Simulation summary

vdW-DF3-opt1 predicts that Cr3Si-type Mo3Pt has a D(E) averaged from about 0.2 eV below to about 0.2 eV above E_F of 0.914 states/eV per atom.
vdW-DF-cx predicts that WSn2S5Se (Cm) (remark: doubtful: it includes the strain energy of another functional's geometry) has a heat of formation of -0.53 eV/atom.
DFT (r2SCAN) gives BaMgZn2 (R3m, No. 160) (uniaxial strain ε = -2% along [0001]) an average volume per atom of 27.1 Å³ per atom.
WC predicts that BaBi2Pd (Cmcm, No. 63) (cell parameters taken from BaPdSb2) has a D(E) averaged from about 0.2 eV below to about 0.2 eV above E_F of 0.300 states/eV per atom.
HISS+SOC predicts that Ga4HfSc (F-43m, No. 216) (cell parameters taken from ScHfAl4) has a calculated energy band gap of 0.00 eV.
MACE-MPA-0 (machine-learned potential) gives CoGa5La (P4/mmm, No. 123) a Voigt–Reuss–Hill shear modulus of 51.45 GPa, a VRH Young's modulus of 125.2 GPa, an elastic stiffness c11 of 153.3 GPa, an elastic stiffness c12 of 29.59 GPa, an elastic stiffness c13 of 39.97 GPa and an elastic stiffness c33 of 138.7 GPa.
HSE06@PBE predicts that rock salt FRb (Fm-3m, No. 225) (uniaxial strain ε = +2% along [001]) has a calculated minimum direct energy gap of 7.879 eV. Measurements on unstrained FRb (Fm-3m) find a band gap of 10.3 eV.
r²SCAN-L gives Ca3Ti2O7 (Imm2) a calculated energy band gap of 2.49 eV. Measurements on Ca3Ti2O7 (Cmc21) find a band gap of 3.94 eV (single crystal, 300 K, optical absorption).
PET-MAD-S 1.6 (machine-learned potential) gives Cu3Sn (P63/mmc, No. 194) (biaxial ε_∥ = +1.2%, (11-20) plane) an average volume per atom of 14.2 Å³ per atom. Experiment gives unstrained Cu3Sn (Cmcm) a volume of 14.29 Å³/atom (293 K, diffraction).
DFT (r2SCAN) predicts that CsHg (P-1, No. 2) has an average volume per atom of 48.8 Å³ per atom.
DFT-PBEsol predicts that Ge2Lu2Te7 (C2/m, No. 12) has a mean Lu-site bond distance (CN = 6) of 3.001 Å.
AM05 gives KTlCa2Br6 (R3) (on the lattice of KTlPb2Br6) a hole effective mass (harmonic mean over directions) of 3.172 mₑ.